Relaxed structures from a DFT study of interstitial Ta in BeO (P63mc)

They can include metastable forms and reference structures, such as a clean host or a free molecule. Learned potentials proposed many of the starting structures, and made any amorphous part.

A periodic cell (Be112O112Ta, charge -1), relaxed in r2SCAN with forces of up to 0.25 eV/Å left:
225
Lattice="-1.3454 11.6517 -4.3705 -9.4179 6.991 4.3705 9.4179 -2.3303 8.741" pbc="T T T"
O -2.649 10.9 -2.756
O -1.322 8.551 -2.724
O 0.012 10.872 -2.709
O -4.024 13.183 -2.718
Be -1.327 10.104 -2.187
Be -2.676 12.435 -2.184
O -3.893 10.168 -0.63
O -0.001 3.111 -0.529
O -1.339 5.433 -0.529
O -2.582 7.778 -0.529
O 0.036 7.767 -0.533
O -1.302 10.11 -0.536
O 1.357 10.093 -0.535
O -5.359 12.436 -0.521
O -2.659 12.462 -0.54
O -6.724 14.749 -0.526
Be -0.014 1.561 0.025
Be -1.352 3.879 0.001
Be -2.697 6.213 0.001
Be 0 6.219 0.002
Be 1.367 8.543 -0.003
Be -3.902 8.628 -0.024
Be -1.288 8.554 0.012
Be -5.395 10.635 0.021
Be -2.629 10.925 -0.018
Be 0.023 10.878 -0.006
Be -6.71 13.179 -0.007
Be -4.037 13.19 0.001
Be -8.07 15.507 0.027
Be -5.376 15.522 0.007
Be -9.424 17.851 0.021
Be -5.245 8.873 1.462
O -1.349 3.883 1.649
O 1.373 8.539 1.647
O 4.043 8.541 1.639
O 0.029 10.873 1.643
O 2.699 10.863 1.641
O -1.316 13.235 1.647
O 0.001 1.57 1.659
O -4.009 3.806 1.666
O 1.332 3.897 1.659
O -5.421 5.856 1.715
O -2.712 6.222 1.654
O -0.002 6.212 1.65
O 2.693 6.213 1.65
O -1.273 8.552 1.656
O -3.747 8.773 1.708
O -5.361 10.835 1.732
O -8.115 10.919 1.66
O -2.604 10.974 1.651
O -9.437 13.218 1.661
O -6.723 13.19 1.658
O -4.025 13.207 1.661
O -8.062 15.517 1.665
O -5.377 15.523 1.658
O -6.879 8.64 1.874
Be 1.349 0.781 2.183
Be -2.678 3.075 2.199
Be -0.007 3.116 2.191
Be 2.679 3.1 2.164
Be -4.021 5.372 2.223
Be -1.359 5.438 2.18
Be 1.342 5.442 2.184
Be 4.04 5.44 2.174
Be -2.642 7.782 2.213
Be 0.025 7.769 2.178
Be 2.705 7.766 2.177
Be -1.304 10.107 2.179
Be 1.361 10.095 2.176
Be 4.034 10.092 2.18
Be -5.369 12.437 2.193
Be 0.01 12.422 2.174
Be -8.091 12.457 2.192
Be -2.648 12.485 2.193
Be -6.716 14.747 2.188
Be -9.412 14.764 2.194
Be -4.027 14.76 2.189
Be -8.061 17.082 2.185
Be -6.827 10.189 2.295
Be -3.859 10.239 2.286
O 1.349 0.776 3.83
O 4.036 0.771 3.821
O -2.678 3.102 3.848
O 0.003 3.12 3.831
O 2.674 3.094 3.795
O 5.395 3.093 3.799
O -1.35 5.432 3.825
O 1.348 5.445 3.833
O 4.041 5.439 3.827
O -2.678 7.755 3.85
O -0.001 7.767 3.817
O 2.695 7.762 3.83
O 5.394 7.79 3.788
O -1.346 10.087 3.83
O 1.345 10.088 3.822
O 4.04 10.085 3.827
O -8.073 12.439 3.843
O -5.376 12.439 3.845
O -2.681 12.436 3.843
O -0.011 12.386 3.821
O -6.713 14.754 3.836
O -4.031 14.758 3.837
O -6.747 5.395 3.881
O -4.022 5.416 3.859
O -8.113 7.756 3.893
O -5.388 7.761 3.928
O -6.742 10.14 3.9
O -4.013 10.134 3.883
Be 2.694 1.538 4.345
Be 4.034 3.829 4.281
Be -0.019 6.222 4.343
Be 2.687 6.218 4.349
Be 5.432 6.245 4.279
Be -4.065 8.518 4.348
Be 1.331 8.545 4.343
Be 4.05 8.543 4.349
Be 4.035 -0.779 4.36
Be 5.374 1.545 4.358
Be 0.016 1.574 4.369
Be -1.343 3.883 4.374
Be 1.347 3.881 4.351
Be -5.378 6.236 4.354
Be -2.697 6.209 4.372
Be -6.703 8.523 4.367
Be -1.354 8.538 4.368
Be 6.743 8.554 4.352
Be 2.696 10.844 4.374
Be -8.089 10.892 4.399
Be -5.375 10.89 4.392
Be -2.667 10.888 4.393
Be -0.008 10.855 4.362
Be 5.385 10.857 4.375
Be 1.335 13.128 4.352
Be -6.722 13.209 4.371
Be -4.023 13.213 4.365
Be -1.327 13.225 4.361
Be -5.372 15.534 4.361
O 4.039 3.783 5.871
O 5.477 6.268 5.867
O 6.71 -0.783 6.019
O 2.695 1.514 5.983
O 5.383 1.531 6.012
O -1.34 3.889 6.024
O 1.353 3.878 5.986
O 6.714 3.89 6.017
O -5.383 6.195 6.034
O -2.707 6.212 6.019
O -0.045 6.235 5.97
O 2.706 6.206 6.037
O -6.738 8.548 6.032
O -4.034 8.545 6.024
O -1.366 8.545 6.017
O 4.054 8.542 5.985
O 1.301 8.557 5.968
O -0.026 10.846 6.014
O 2.693 10.833 6.027
O -5.379 10.881 6.032
O -2.684 10.878 6.021
O 1.306 13.085 6.022
O -4.031 13.206 6.015
O -1.341 13.2 6.016
O -2.678 15.539 6.01
Be 4.191 5.353 6.216
Be 4.039 0.758 6.548
Be 2.695 3.062 6.498
Be 1.243 5.418 6.5
Be -5.383 7.761 6.527
Be -2.708 7.765 6.548
Be -0.027 7.775 6.541
Be 5.43 7.791 6.498
Be 2.659 7.865 6.498
Be -4.027 10.085 6.534
Be -2.679 12.425 6.535
Be -4.024 14.769 6.525
Be 6.718 0.766 6.557
Be 0.022 3.119 6.588
Be 5.379 3.079 6.551
Be 8.056 3.114 6.563
Be -4.046 5.431 6.551
Be -1.374 5.441 6.553
Be 6.75 5.45 6.55
Be -1.359 10.085 6.558
Be 1.326 10.1 6.556
Be 4.051 10.076 6.592
Be -0.03 12.377 6.557
Be 2.699 12.378 6.564
Be -1.347 14.747 6.552
O 4.527 5.163 7.708
O 2.702 2.955 8.116
O 1.048 5.419 8.089
O 2.552 8.045 8.083
O 8.071 -1.553 8.2
O 4.046 0.725 8.206
O 6.742 0.743 8.205
O 5.421 3.006 8.215
O 0.005 3.089 8.211
O -4.055 5.43 8.203
O -1.428 5.444 8.199
O -2.711 7.765 8.203
O -0.057 7.797 8.198
O -1.365 10.104 8.21
O 1.293 10.166 8.206
O -2.672 12.42 8.168
O -0.017 12.431 8.211
O -1.351 14.75 8.203
Ta 3.054 6.007 8.447
Be 4.023 3.727 8.726
Be -1.313 3.883 8.722
Be -2.729 6.212 8.736
Be -0.104 6.236 8.726
Be -1.382 8.556 8.738
Be 1.27 8.623 8.727
Be -2.702 10.877 8.73
Be -0.028 10.899 8.749
Be -1.344 13.208 8.738
Be 5.399 1.495 8.757
Be 1.554 4.016 8.784
Be 3.282 4.839 10.238
O -0.051 6.226 10.395
O -1.367 8.554 10.394
O 1.371 3.874 10.467
Be -1.372 5.436 10.922
Be -0.03 7.782 10.93
Be 2.651 2.906 11.013
Be 1.23 5.46 11.021

A periodic cell (Be112O112Ta, charge -3), relaxed in r2SCAN:
225
Lattice="-1.3454 11.6517 -4.3705 -9.4179 6.991 4.3705 9.4179 -2.3303 8.741" pbc="T T T"
O -2.633 10.914 -2.782
O -1.329 8.547 -2.722
O 0.006 10.869 -2.696
O -4.007 13.196 -2.736
Be -1.335 10.102 -2.181
Be -2.673 12.438 -2.188
O -3.843 10.216 -0.69
O -5.346 12.564 -0.561
O 0.004 3.109 -0.536
O -1.345 5.435 -0.529
O -2.598 7.784 -0.529
O 0.023 7.767 -0.524
O -1.295 10.109 -0.532
O 1.353 10.089 -0.527
O -2.647 12.473 -0.545
O -6.735 14.777 -0.521
Be -4.116 8.599 -0.331
Be -0.004 1.556 0.016
Be -1.353 3.885 -0.004
Be -2.736 6.231 0.011
Be -0.01 6.217 -0.001
Be 1.356 8.54 -0.001
Be -1.33 8.554 0.021
Be -2.63 10.923 -0.017
Be 0.018 10.873 -0.003
Be -6.691 13.195 -0.018
Be -4.033 13.208 -0.009
Be -8.078 15.505 0.047
Be -5.367 15.522 0.015
Be -9.432 17.846 0.033
Be -5.333 10.391 0.054
Be -5.123 8.733 1.404
O -1.344 3.887 1.644
O 0.002 6.213 1.649
O 2.693 6.215 1.646
O 1.37 8.537 1.648
O 4.042 8.541 1.637
O 0.022 10.859 1.645
O 2.699 10.858 1.639
O -1.315 13.213 1.635
O 0.005 1.574 1.653
O -4.007 3.81 1.671
O 1.333 3.899 1.652
O -2.707 6.217 1.671
O -1.28 8.543 1.664
O -8.074 10.892 1.657
O -5.322 10.883 1.749
O -2.613 10.953 1.654
O -9.434 13.208 1.667
O -6.722 13.196 1.657
O -4.012 13.218 1.661
O -8.071 15.507 1.685
O -5.378 15.515 1.669
O -5.423 5.872 1.92
O -6.782 8.573 1.968
O -3.77 8.741 1.953
Be 1.348 0.779 2.18
Be -2.677 3.082 2.197
Be -0.005 3.117 2.183
Be 2.678 3.096 2.159
Be -4.025 5.382 2.249
Be -1.36 5.44 2.18
Be 1.343 5.441 2.18
Be 4.039 5.44 2.176
Be -2.646 7.77 2.25
Be 0.02 7.768 2.18
Be 2.704 7.766 2.176
Be -1.323 10.092 2.183
Be 1.357 10.092 2.177
Be 4.038 10.095 2.176
Be -8.073 12.438 2.186
Be -5.359 12.435 2.174
Be 0.007 12.411 2.174
Be -2.651 12.467 2.188
Be -6.719 14.741 2.19
Be -9.423 14.757 2.206
Be -4.022 14.758 2.191
Be -8.064 17.078 2.19
Be -6.734 10.144 2.266
Be -3.892 10.229 2.324
O 1.348 0.77 3.824
O 4.043 0.766 3.817
O -2.657 3.127 3.844
O 0.006 3.119 3.818
O 2.671 3.086 3.782
O 5.397 3.092 3.8
O -1.331 5.433 3.826
O 1.352 5.443 3.822
O 4.038 5.443 3.819
O 0.013 7.764 3.82
O 2.7 7.766 3.82
O 5.396 7.795 3.771
O -1.347 10.074 3.84
O 1.349 10.082 3.821
O 4.044 10.091 3.814
O -8.077 12.437 3.839
O -2.694 12.408 3.843
O -0.017 12.364 3.821
O -6.725 14.753 3.84
O -4.056 14.753 3.838
O -6.775 5.38 3.938
O -3.99 5.406 3.904
O -8.113 7.744 3.903
O -2.639 7.729 3.905
O -6.73 10.141 3.907
O -4.017 10.155 3.944
O -5.382 12.448 3.851
O -5.373 7.75 4.029
Be 2.695 1.527 4.331
Be 4.029 3.828 4.272
Be 1.346 3.875 4.342
Be 5.426 6.25 4.277
Be -4.048 8.516 4.341
Be 4.054 8.552 4.34
Be 6.749 8.557 4.337
Be 1.338 13.123 4.348
Be 4.034 -0.781 4.358
Be 5.377 1.545 4.358
Be 0.018 1.572 4.367
Be -1.334 3.89 4.375
Be -5.373 6.222 4.352
Be -2.679 6.198 4.404
Be -0.008 6.219 4.352
Be 2.682 6.223 4.36
Be -6.692 8.516 4.361
Be -1.338 8.528 4.389
Be 1.341 8.541 4.353
Be -0.008 10.846 4.365
Be 2.699 10.845 4.374
Be -8.077 10.885 4.385
Be -5.375 10.896 4.402
Be -2.67 10.881 4.408
Be 5.391 10.865 4.367
Be -6.725 13.206 4.365
Be -4.026 13.205 4.359
Be -1.341 13.212 4.35
Be -5.38 15.53 4.361
O 4.012 3.764 5.84
O 5.471 6.291 5.849
O 6.72 -0.783 6.019
O 2.693 1.486 5.956
O 5.385 1.529 6.009
O -1.342 3.893 6.018
O 1.338 3.853 5.956
O 6.713 3.886 6.012
O -2.698 6.205 6.047
O -0.035 6.231 5.968
O 2.688 6.217 6.017
O -6.743 8.547 6.043
O -4.013 8.545 6.049
O -1.344 8.54 6.038
O 1.317 8.555 5.968
O 4.069 8.572 5.954
O -0.02 10.842 6.017
O 2.689 10.843 6.016
O -5.381 10.883 6.045
O -2.669 10.873 6.038
O 1.308 13.089 6.023
O -4.03 13.203 6.015
O -1.344 13.184 6.015
O -2.675 15.534 6.005
O -5.381 6.177 6.057
Be 4.138 5.372 6.223
Be 4.039 0.757 6.548
Be 2.669 3.043 6.467
Be 1.27 5.375 6.522
Be -5.374 7.756 6.507
Be 0.005 7.762 6.548
Be 5.426 7.822 6.469
Be 2.716 7.866 6.526
Be -4.019 10.083 6.536
Be -2.676 12.421 6.539
Be -1.334 14.738 6.532
Be -4.019 14.77 6.516
Be 6.722 0.769 6.56
Be 0.01 3.102 6.597
Be 5.364 3.095 6.557
Be 8.055 3.11 6.569
Be -4.044 5.424 6.559
Be -1.357 5.436 6.564
Be 6.726 5.448 6.557
Be -2.694 7.762 6.56
Be -1.345 10.08 6.569
Be 1.339 10.094 6.56
Be 4.056 10.101 6.601
Be -0.024 12.378 6.555
Be 2.698 12.392 6.565
O 4.571 5.106 7.624
O 2.688 2.884 8.054
O 0.969 5.323 8.055
O 2.604 8.155 8.059
O 8.076 -1.548 8.186
O 4.051 0.712 8.201
O 6.743 0.749 8.202
O -0.091 3.018 8.174
O 5.416 3.001 8.213
O -4.057 5.428 8.213
O -1.444 5.435 8.207
O -2.699 7.763 8.216
O -0.025 7.783 8.205
O -1.359 10.096 8.219
O 1.288 10.187 8.209
O -2.676 12.418 8.17
O -0.025 12.429 8.216
O -1.357 14.742 8.2
Be 3.948 3.91 8.447
Ta 2.949 6.068 8.515
Be -1.313 3.86 8.712
Be -2.727 6.207 8.74
Be -0.096 6.196 8.724
Be -1.358 8.543 8.745
Be 1.313 8.641 8.727
Be -2.702 10.874 8.733
Be -1.35 13.208 8.742
Be 5.385 1.518 8.763
Be 1.786 4.09 8.793
Be -0.026 10.9 8.754
Be 3.315 4.742 10.161
O -0.014 6.211 10.393
O -1.351 8.543 10.398
O 1.373 3.834 10.479
Be -1.349 5.432 10.912
Be 0.004 7.768 10.922
Be 1.296 5.424 11.008
Be 2.65 2.908 11.059

A periodic cell (Be112O112Ta, charge -2, net moment 1 μB), relaxed in r2SCAN:
225
Lattice="-1.3454 11.6517 -4.3705 -9.4179 6.991 4.3705 9.4179 -2.3303 8.741" pbc="T T T"
O -2.64 10.905 -2.766
O -1.324 8.55 -2.721
O 0.01 10.87 -2.703
O -4.014 13.191 -2.725
Be -1.33 10.102 -2.182
Be -2.676 12.435 -2.183
O -3.862 10.185 -0.653
O 0.001 3.11 -0.53
O -1.335 5.431 -0.528
O -2.579 7.775 -0.528
O 0.034 7.769 -0.526
O -1.294 10.112 -0.533
O 1.356 10.091 -0.53
O -5.347 12.512 -0.541
O -2.651 12.468 -0.541
O -6.728 14.764 -0.525
Be -4.023 8.604 -0.141
Be -0.009 1.559 0.026
Be -1.352 3.882 0.001
Be -2.706 6.219 0.003
Be -0.002 6.22 0.004
Be 1.364 8.542 0.002
Be -1.307 8.555 0.017
Be -5.358 10.498 0.048
Be -2.628 10.923 -0.017
Be 0.022 10.877 -0.003
Be 2.688 10.871 -0.009
Be -6.697 13.188 -0.014
Be -4.033 13.202 -0.003
Be -8.07 15.509 0.035
Be -5.373 15.526 0.008
Be -9.424 17.849 0.025
Be -5.215 8.828 1.444
O -1.345 3.885 1.649
O 4.042 8.541 1.642
O 0.027 10.867 1.646
O 2.697 10.861 1.642
O -1.316 13.222 1.642
O 0.003 1.572 1.66
O -4.008 3.809 1.668
O 1.333 3.898 1.662
O -2.706 6.218 1.66
O 0.004 6.213 1.653
O 2.695 6.215 1.653
O -1.275 8.549 1.661
O 1.372 8.538 1.652
O -8.099 10.914 1.66
O -5.345 10.857 1.747
O -2.607 10.962 1.654
O -9.435 13.217 1.665
O -6.722 13.195 1.658
O -4.019 13.212 1.664
O -8.066 15.517 1.675
O -5.378 15.521 1.661
O -5.415 5.871 1.774
O -3.758 8.752 1.775
O -6.86 8.629 1.911
Be 1.349 0.779 2.182
Be -2.677 3.08 2.198
Be -0.006 3.117 2.192
Be 2.681 3.099 2.167
Be -4.025 5.38 2.225
Be -1.358 5.44 2.179
Be 1.346 5.443 2.188
Be 4.04 5.439 2.18
Be -2.647 7.777 2.22
Be 0.022 7.769 2.181
Be 2.705 7.766 2.182
Be -1.311 10.1 2.18
Be 1.359 10.094 2.18
Be 4.034 10.093 2.18
Be -5.364 12.436 2.185
Be 0.009 12.419 2.176
Be -8.083 12.454 2.19
Be -2.65 12.476 2.192
Be -6.716 14.746 2.189
Be -9.416 14.764 2.202
Be -4.025 14.76 2.191
Be -8.062 17.084 2.188
Be -6.795 10.184 2.294
Be -3.869 10.224 2.296
O 1.349 0.774 3.826
O 4.039 0.768 3.821
O -2.668 3.119 3.845
O 0.005 3.121 3.828
O 2.677 3.091 3.795
O 5.395 3.094 3.805
O -1.343 5.436 3.824
O 1.351 5.446 3.837
O 4.04 5.441 3.828
O 0.002 7.765 3.821
O 2.697 7.762 3.834
O 5.396 7.79 3.785
O -1.346 10.082 3.834
O 1.347 10.084 3.824
O 4.041 10.087 3.822
O -8.075 12.437 3.843
O -5.38 12.441 3.85
O -2.693 12.414 3.844
O -0.015 12.376 3.823
O -6.721 14.751 3.839
O -4.054 14.753 3.838
O -6.752 5.392 3.9
O -4.012 5.416 3.872
O -2.667 7.747 3.868
O -8.113 7.752 3.9
O -6.738 10.142 3.909
O -4.015 10.132 3.904
O -5.385 7.759 3.965
Be 2.694 1.534 4.342
Be 4.033 3.835 4.29
Be 5.426 6.244 4.29
Be 1.333 8.542 4.349
Be 4.054 8.547 4.349
Be 6.747 8.555 4.347
Be 5.373 1.546 4.361
Be 0.017 1.574 4.372
Be -1.34 3.889 4.376
Be 1.348 3.877 4.353
Be -5.376 6.233 4.354
Be -2.693 6.207 4.383
Be -0.016 6.22 4.35
Be 2.69 6.217 4.368
Be -6.699 8.522 4.37
Be -4.06 8.515 4.351
Be -1.351 8.535 4.376
Be 2.698 10.844 4.376
Be -8.085 10.89 4.399
Be -5.372 10.891 4.397
Be -2.671 10.881 4.399
Be -0.009 10.852 4.365
Be 5.387 10.86 4.374
Be 1.339 13.127 4.35
Be -6.724 13.206 4.371
Be -4.027 13.207 4.364
Be -1.34 13.218 4.356
Be -5.38 15.532 4.363
O 4.03 3.782 5.874
O 5.471 6.273 5.872
O 6.712 -0.782 6.02
O 2.696 1.504 5.973
O 5.384 1.531 6.011
O -1.343 3.893 6.02
O 1.344 3.865 5.976
O 6.718 3.887 6.016
O -5.381 6.192 6.043
O -2.706 6.212 6.029
O -0.042 6.234 5.972
O -6.739 8.548 6.04
O -4.025 8.546 6.037
O -1.357 8.542 6.027
O 1.306 8.557 5.968
O 4.065 8.558 5.973
O -0.023 10.846 6.016
O 2.689 10.838 6.023
O -5.378 10.88 6.039
O -2.678 10.874 6.029
O 1.309 13.089 6.023
O -4.033 13.204 6.018
O -1.344 13.191 6.018
O -2.678 15.537 6.01
O 2.7 6.211 6.052
Be 4.18 5.356 6.264
Be 2.682 3.055 6.494
Be 1.244 5.391 6.516
Be -5.379 7.761 6.524
Be -0.013 7.769 6.547
Be 5.43 7.803 6.492
Be 2.685 7.878 6.51
Be -4.023 10.086 6.54
Be -2.68 12.424 6.54
Be -1.342 14.742 6.54
Be -4.022 14.768 6.525
Be 4.04 0.758 6.551
Be 6.717 0.767 6.561
Be 0.011 3.107 6.6
Be 5.376 3.086 6.559
Be 8.059 3.112 6.567
Be -4.046 5.428 6.554
Be -1.371 5.438 6.559
Be 6.743 5.449 6.562
Be -2.702 7.765 6.556
Be -1.353 10.083 6.564
Be 1.331 10.1 6.56
Be 4.055 10.091 6.601
Be -0.027 12.381 6.557
Be 2.7 12.385 6.564
O 4.551 5.143 7.717
O 2.701 2.919 8.093
O 0.988 5.356 8.077
O 2.58 8.124 8.069
O 8.074 -1.55 8.195
O 4.051 0.717 8.204
O 6.744 0.744 8.205
O -0.068 3.04 8.189
O 5.429 3.002 8.211
O -4.059 5.43 8.207
O -1.444 5.438 8.203
O -2.707 7.765 8.211
O -0.04 7.791 8.204
O -1.362 10.1 8.216
O 1.285 10.185 8.209
O -2.675 12.421 8.173
O -0.02 12.437 8.214
O -1.351 14.748 8.202
Ta 2.968 6.064 8.478
Be 3.991 3.843 8.602
Be -1.318 3.865 8.716
Be -2.732 6.208 8.739
Be -0.112 6.214 8.727
Be -1.371 8.549 8.742
Be 1.289 8.643 8.727
Be -2.701 10.877 8.734
Be -1.347 13.21 8.742
Be 5.393 1.509 8.76
Be 1.72 4.073 8.812
Be -0.029 10.907 8.753
Be 3.279 4.807 10.203
O -0.042 6.221 10.397
O -1.362 8.548 10.397
O 1.371 3.859 10.478
Be -1.367 5.433 10.919
Be -0.017 7.779 10.928
Be 2.66 2.91 11.026
Be 1.247 5.448 11.023

A periodic cell (Be112O112Ta, net moment 3 μB), relaxed in r2SCAN with forces of up to 0.30 eV/Å left:
225
Lattice="-1.3454 11.6517 -4.3705 -9.4179 6.991 4.3705 9.4179 -2.3303 8.741" pbc="T T T"
O -2.64 10.9 -2.782
O -1.33 8.55 -2.724
O 0.015 10.869 -2.717
O -4.024 13.194 -2.721
Be -1.328 10.103 -2.193
Be -2.674 12.431 -2.191
O -3.871 10.192 -0.695
O 0.003 3.107 -0.528
O -1.341 5.431 -0.526
O -2.622 7.791 -0.524
O 0.015 7.767 -0.525
O -1.302 10.108 -0.537
O 1.348 10.087 -0.527
O -5.348 12.435 -0.529
O -2.657 12.452 -0.536
O -6.723 14.75 -0.526
Be -4.077 8.613 -0.238
Be -5.372 10.758 -0.2
Be -0.004 1.554 0.009
Be -1.353 3.877 0.003
Be -2.702 6.213 -0.006
Be -0.008 6.217 0.006
Be 1.351 8.537 0.005
Be -1.326 8.555 0.005
Be -2.629 10.905 -0.032
Be 0.017 10.872 0.002
Be 2.68 10.864 0.005
Be -6.722 13.189 -0.007
Be -4.024 13.191 0.001
Be -8.071 15.524 0.004
Be -5.376 15.514 0.008
Be -9.415 17.853 0.008
Be -5.299 9.318 1.265
O 2.691 10.858 1.65
O 0.008 1.561 1.653
O -4.027 3.848 1.668
O -1.352 3.88 1.653
O 1.33 3.893 1.678
O -5.357 6.162 1.69
O -2.7 6.219 1.659
O -0.005 6.21 1.657
O 2.688 6.208 1.662
O -1.348 8.547 1.662
O 1.348 8.535 1.655
O 4.033 8.534 1.65
O -8.09 10.892 1.663
O -2.66 10.884 1.664
O 0.009 10.863 1.652
O -9.433 13.216 1.665
O -6.721 13.179 1.658
O -4.031 13.186 1.663
O -1.339 13.194 1.653
O -8.066 15.521 1.656
O -5.382 15.516 1.66
O -5.347 10.822 1.79
O -6.682 8.602 1.899
O -4.04 8.589 1.862
Be 1.345 0.77 2.193
Be -2.684 3.088 2.196
Be -0.011 3.107 2.196
Be 2.678 3.099 2.192
Be -4.017 5.394 2.198
Be -1.353 5.431 2.183
Be 1.339 5.442 2.201
Be 4.034 5.44 2.2
Be -2.67 7.756 2.216
Be -0.005 7.764 2.178
Be 2.689 7.759 2.187
Be -1.316 10.093 2.193
Be 1.351 10.091 2.182
Be 4.033 10.09 2.183
Be -5.372 12.435 2.205
Be -2.671 12.439 2.195
Be 0.005 12.413 2.187
Be -8.09 12.45 2.196
Be -6.724 14.744 2.189
Be -4.037 14.746 2.193
Be -9.416 14.764 2.197
Be -8.072 17.073 2.199
Be -5.374 7.607 2.347
Be -6.839 10.183 2.355
Be -3.876 10.176 2.38
O 1.35 0.771 3.837
O 4.032 0.765 3.842
O -2.683 3.097 3.846
O -0.003 3.107 3.837
O 2.677 3.088 3.817
O 5.389 3.093 3.826
O -6.723 5.425 3.845
O -1.357 5.425 3.829
O 4.031 5.436 3.85
O -0.017 7.762 3.815
O 2.686 7.755 3.844
O 5.394 7.776 3.803
O -1.347 10.086 3.845
O 1.343 10.091 3.824
O 4.039 10.089 3.825
O -8.078 12.43 3.846
O -2.695 12.409 3.847
O -0.007 12.394 3.835
O -6.729 14.745 3.84
O -4.048 14.74 3.841
O -4.032 5.415 3.854
O 1.343 5.439 3.854
O -5.378 7.727 3.929
O -8.082 7.758 3.863
O -2.684 7.751 3.867
O -6.747 10.124 3.934
O -4.013 10.111 3.943
O -5.384 12.426 3.858
Be 4.031 3.838 4.322
Be 5.409 6.227 4.319
Be 1.317 8.547 4.335
Be 4.048 8.545 4.337
Be 6.752 8.553 4.335
Be 2.689 1.536 4.368
Be 5.373 1.543 4.377
Be 0.014 1.559 4.374
Be -1.346 3.876 4.377
Be 1.341 3.867 4.36
Be -5.379 6.168 4.42
Be -2.695 6.197 4.385
Be -0.026 6.217 4.352
Be 2.684 6.207 4.379
Be -6.74 8.531 4.414
Be -4.022 8.523 4.421
Be -1.349 8.537 4.383
Be -8.103 10.895 4.423
Be -5.382 10.893 4.433
Be -2.659 10.884 4.429
Be 0 10.861 4.372
Be 2.692 10.851 4.37
Be 5.391 10.856 4.367
Be -6.733 13.204 4.383
Be -4.034 13.199 4.381
Be -1.344 13.187 4.372
Be 1.346 13.157 4.36
Be -5.388 15.523 4.372
Be -2.697 15.521 4.358
O 4.033 3.79 5.92
O 5.438 6.235 5.928
O 1.281 8.568 5.948
O 6.72 -0.787 6.025
O 2.69 1.516 6.008
O 5.384 1.525 6.022
O 1.335 3.846 5.99
O -1.351 3.875 6.03
O 6.717 3.882 6.03
O -5.385 6.19 6.047
O -2.716 6.206 6.028
O -0.056 6.229 5.976
O -6.729 8.536 6.041
O -4.042 8.535 6.048
O -1.369 8.548 6.03
O 4.055 8.557 5.966
O -2.682 10.877 6.047
O -0.014 10.879 6.02
O 2.688 10.855 6.027
O -4.036 13.199 6.029
O -1.344 13.2 6.021
O 1.346 13.184 6.022
O -2.685 15.534 6.01
O 2.684 6.196 6.098
O -5.383 10.877 6.057
Be 4.169 5.325 6.363
Be 5.437 7.797 6.449
Be 2.688 3.067 6.528
Be 1.21 5.373 6.505
Be -0.027 7.771 6.54
Be 2.65 7.885 6.454
Be -4.03 14.761 6.537
Be -1.341 14.754 6.542
Be 4.038 0.754 6.558
Be 6.722 0.76 6.564
Be -0.005 3.085 6.572
Be 5.383 3.067 6.572
Be 8.061 3.108 6.568
Be -4.045 5.418 6.572
Be -1.384 5.431 6.562
Be 6.756 5.44 6.557
Be -5.385 7.753 6.573
Be -2.701 7.758 6.572
Be -4.028 10.091 6.568
Be -1.347 10.098 6.573
Be 1.321 10.113 6.556
Be 4.049 10.102 6.558
Be -2.682 12.428 6.56
Be -0.005 12.427 6.556
Be 2.692 12.409 6.563
O 4.469 5.097 7.88
O 2.54 8.165 8.009
O 0.947 5.3 8.081
O 8.082 -1.553 8.19
O 4.042 0.734 8.21
O 6.745 0.739 8.21
O -0.026 3.044 8.21
O 2.689 3.009 8.164
O 5.428 2.987 8.223
O -4.068 5.422 8.214
O -1.461 5.432 8.208
O -2.71 7.762 8.216
O -0.044 7.782 8.201
O -1.361 10.104 8.22
O 1.277 10.193 8.213
O -2.68 12.426 8.194
O -0.013 12.451 8.207
O -1.336 14.757 8.19
Ta 2.844 6.126 8.436
Be 4.033 3.809 8.716
Be 1.363 3.881 8.729
Be -2.745 6.206 8.75
Be -0.131 6.21 8.729
Be -1.377 8.551 8.746
Be 1.258 8.655 8.722
Be -2.701 10.875 8.746
Be -1.344 13.217 8.738
Be 5.399 1.495 8.752
Be -0.035 10.919 8.752
O 1.353 3.883 10.405
O 0.003 6.219 10.389
O -1.357 8.543 10.399
Be 2.688 3.076 10.928
Be -1.349 5.432 10.918
Be -0.022 7.77 10.932
Be 1.326 5.422 10.959
